{"formula": "Fe₃GaIn₂", "sg": "P4/mmm", "xc": "DFT (PBEsol)", "elastic constant C13 [GPa]": 106.1, "elastic constant C33 [GPa]": 148.6, "elastic constant C44 [GPa]": 69.13, "Poisson's ratio (Hill average)": 0.348}
{"formula": "UPt₄B", "sg": "P6/mmm", "xc": "MACE-MPA-0 (machine-learned potential)", "shear modulus (Hill average) [GPa]": 59.46, "Young's modulus (Hill average) [GPa]": 162.3, "elastic constant C11 [GPa]": 296.4, "elastic constant C12 [GPa]": 150.3, "elastic constant C13 [GPa]": 153.7, "elastic constant C33 [GPa]": 288.2}
{"formula": "CsHgCl₃", "sg": "Pm-3m", "case": "cell parameters taken from CsPbCl₃", "xc": "r2SCAN meta-GGA", "lowest optical phonon at the zone centre (negative if imaginary) [cm⁻¹]": -54.36}
{"formula": "Sn₂HfGeO₆", "sg": "R3", "case": "cell parameters taken from Sn₂HfSiO₆", "xc": "HSE06 hybrid DFT", "calculated smallest direct gap [eV]": 3.701}
{"formula": "Sc₆BC", "sg": "P2/m", "xc": "DFT (PBEsol)", "volume [Å³ per atom]": 19.7}
{"formula": "Sc₄SnSe₃", "sg": "Cmmm", "xc": "r2SCAN meta-GGA", "lattice constant a [Å]": 7.924, "lattice constant b [Å]": 11.17, "lattice constant c [Å]": 3.923, "density [g/cm³]": 5.120, "mean distance to the nearest neighbour [Å]": 2.773, "shortest distance from Sc to its first shell of neighbours [Å]": 2.749}
{"formula": "dry ice (CO₂)", "xc": "SevenNet-l3i5+D3(BJ) (machine-learned potential)", "volume [Å³ per atom]": 14.2, "measured": "volume = 14.82 Å³/atom (150 K, diffraction)"}
{"formula": "LaKF₄", "sg": "P4/mmm", "xc": "HSE06 hybrid DFT", "formation energy [eV per atom]": -3.90}
{"formula": "Fe₂Pt", "sg": "P-3m1", "xc": "HSE06 hybrid DFT", "magnetic moment [μB per atom]": 2.35}
{"formula": "MnO", "sg": "Cm", "case": "at 4 GPa", "xc": "BLYP", "largest spin moment on one atom [μB]": 4.090, "measured": "MnO (Fm-3m) at ambient pressure: ordered moment = 4.79 μB (for Mn)"}
{"formula": "Na₂TiFCl₄", "sg": "P4/mmm", "xc": "DFT-LDA", "density of states within about 0.2 eV of the Fermi level [states/eV per atom]": 0.562, "spin polarisation near the Fermi level [%]": 100, "largest spin moment on one atom [μB]": 0.906}
{"formula": "PtCo₃Al₄", "sg": "P4/mmm", "case": "under uniaxial strain of +1.5% in the [110] direction, other dimensions fixed", "xc": "DFT-LDA", "density of states within about 0.2 eV of the Fermi level [states/eV per atom]": 0.351, "energy relative to the unstrained cell [meV/atom]": 3.019, "uniaxial stress, positive in tension [GPa]": 5.159}
{"formula": "Zr₄Rh₄SbAs₃", "sg": "P-43m", "case": "uniaxial [001] strain of -0.75%", "xc": "OFR2", "calculated smallest direct gap [eV]": 1.384}
{"formula": "Co₃PdNi₄", "sg": "C2/m", "xc": "DFT (PBEsol)", "volume [Å³ per atom]": 11.0}
{"formula": "InGa₃P₂As₂", "sg": "R3m", "case": "at 8 GPa", "xc": "PET-OMAD-S (machine-learned potential)", "shear modulus (Hill average) [GPa]": 33.88, "Young's modulus (Hill average) [GPa]": 91.48, "elastic constant C11 [GPa]": 152.2, "elastic constant C12 [GPa]": 78.07, "elastic constant C13 [GPa]": 69.10, "elastic constant C33 [GPa]": 178.3}
{"formula": "SrCuMnGe₂", "sg": "I-4m2", "case": "uniaxial [001] strain of +3%", "xc": "HSE06 hybrid DFT", "density of states within about 0.2 eV of the Fermi level [states/eV per atom]": 0.238, "spin polarisation near the Fermi level [%]": 17.26, "largest spin moment on one atom [μB]": 4.296}